Simulation summary

When Ti2AlC (R-3m) is calculated with r2SCAN+rVV10, the V/N is 13.8 Å³/atom.
When AlGaN2 (P3m1) (superlattice period 4 + 4) is calculated with PBEsol, the V/N is 10.9 Å³/atom.
When WRuCu2 (Amm2) is calculated with PBEsol, the V/N is 13.0 Å³/atom.
When MoSi2-type Au2Al (I4/mmm) (+1% biaxial strain in the (001) plane) is calculated with r2SCAN, the V/N is 16.5 Å³/atom.
We ran r2SCAN+rVV10 on Na2ZnSiTe4 (I-4) and found that its V/N is 31.9 Å³/atom.
When HfAuCuAl (F-43m) is calculated with HISS, the V/N is 16.4 Å³/atom.
When wurtzite BeS (P63mc) (at 4.5 GPa) is calculated with PET-OMat-S (machine-learned potential), the V/N is 13.9 Å³/atom.
We ran MACE-MPA-0 (machine-learned potential) on GdCoGe3 (Fmm2) and found that its V/N is 18.0 Å³/atom.
When MgZn2S2Te (Imm2) (uniaxial strain ε = -2.4% along [100]) is calculated with PET-OMAD-S (machine-learned potential), the V/N is 22.9 Å³/atom.
When ZrScV10 (C2/m) is calculated with r2SCAN, the V/N is 14.8 Å³/atom.
We ran r2SCAN on Ga4P3Sb (P3m1) and found that its V/N is 22.3 Å³/atom.
We ran MS1 on ScGe2TaO6 (Amm2) and found that its V/N is 13.7 Å³/atom.
We ran PET-OMat-S (machine-learned potential) on NaAlH4 (Cmcm) and found that its V/N is 13.4 Å³/atom. When NaAlH4 (I41/a) is measured, the volume is 11.92 Å³/atom (diffraction).
When Rb2NaZnF6 (Fm-3m) is calculated with LDA, the V/N is 13.9 Å³/atom.
We ran HSEsol on Ta3Mo (P4/mmm) and found that its V/N is 16.9 Å³/atom.
We ran PBEsol on Sr2CdB2O6 (C2/m) and found that its V/N is 12.2 Å³/atom.
We ran EAM (force field) on TaPd (P4/nmm) ((001) plane strained biaxially by +1.5%) and found that its V/N is 17.2 Å³/atom.
When W5Cu (Cmmm) is calculated with PBEsol, the V/N is 15.2 Å³/atom.
We ran r2SCAN+SOC on Ta2TiCo9 (P-3m1) ((0001) plane strained biaxially by +1.5%) and found that its V/N is 11.7 Å³/atom.
When AuSn (I4/mmm) is calculated with WC, the V/N is 22.6 Å³/atom. As measured, AuSn (P63/mmc) has a volume of 22.35 Å³/atom (diffraction).
When V3Cr2W7 (Immm) ((100) plane strained biaxially by +3.6%) is calculated with PBEsol, the V/N is 14.7 Å³/atom.
When HfPS (P4/nmm) is calculated with optB86b-vdW, the V/N is 16.5 Å³/atom.
When InGa2Sb3 (Imm2) is calculated with PBEsol, the V/N is 30.5 Å³/atom.
We ran r2SCAN on chalcopyrite MgSiP2 (I-42d) (-0.75% uniaxial strain along [001]) and found that its V/N is 20.7 Å³/atom. Experiment gives unstrained MgSiP2 (I-42d) a volume of 20.65 Å³/atom (diffraction).
When CdSnS2 (P4/mmm) is calculated with vdW-DF-cx, the V/N is 21.8 Å³/atom.
When Ti3Cu4Ge2 (P-62m) is calculated with optB88-vdW, the V/N is 14.4 Å³/atom.
When Rb2MgGeO4 (I-4) is calculated with r2SCAN+D3(BJ)-ATM, the V/N is 16.5 Å³/atom.
When B19 MoIr (Pmma) is calculated with MS1, the V/N is 14.5 Å³/atom. When it is measured, the volume is 14.64 Å³/atom (diffraction).
We ran LDA on CoAlSi (P21/m) and found that its V/N is 13.0 Å³/atom.
When MgO (uniaxial strain ε = +1% along [111]) is calculated with HSE06, the V/N is 9.3 Å³/atom. Experiment gives unstrained MgO (Fm-3m) a volume of 9.31 Å³/atom (296 K, diffraction).
When CsKAg2ZrS4 (P2) ((010) plane strained biaxially by -1.2%) is calculated with PET-OMat-S (machine-learned potential), the V/N is 28.6 Å³/atom.
When Sc4NbV3Si4 (I-42m) is calculated with MACE-MPA-0 (machine-learned potential), the V/N is 17.2 Å³/atom.